First-principles data

beta-cristobalite SiO2 (I-42d), -0.5% biaxial strain in the (001) plane by PET-OMAD-S (machine-learned potential) → average volume per atom 15.1 Å³ per atom [experimental value: unstrained SiO2 (P3121): volume 12.58 Å³/atom (diffraction)]
Ta$_2$GeSn (P3m1) by PBEsol → average volume per atom 22.0 Å³ per atom
CdHgTe$_2$ (P$\bar{4}$m2) by PBEsol → average volume per atom 34.6 Å³ per atom
TaMo3 (Cmmm) by EAM (force field) → average volume per atom 16.1 Å³ per atom
Hf3NbN4 (Pm-3m) by PBEsol → average volume per atom 11.2 Å³ per atom
Mg6Sb3As (R-3m), at 3 GPa by PBEsol → average volume per atom 25.7 Å³ per atom
tetragonal thallium monoselenide (I4/mcm) by PET-OMAD-S (machine-learned potential) → average volume per atom 27.5 Å³ per atom [experimental value: volume 28.02 Å³/atom (diffraction)]
LaScO3 (P3m1) by PBE → average volume per atom 14.3 Å³ per atom [experimental value: LaScO3 (Pnma): volume 13.31 Å³/atom (diffraction)]